Computed values

[r2SCAN] Sr2InTaO6 (R-3): volume = 13.4 Å³/atom; vs experiment: Sr2InTaO6 (C2/m): volume 13.61 Å³/atom (diffraction)